In the lab, unstrained Ba2 Ca1 O6 W1 (I4/m) shows a volume of 14.81 Å³/atom (diffraction). When Ba2 Ca1 O6 W1 (C2/m, no. 12) (-1% strain applied along the [001] axis) is calculated with DFT-PBEsol, the atomic volume is 14.5 Å3/atom. When ZrSnO4 (I41/a) is calculated with SevenNet-0 (machine-learned potential), the atomic volume is 11.9 Å3/atom.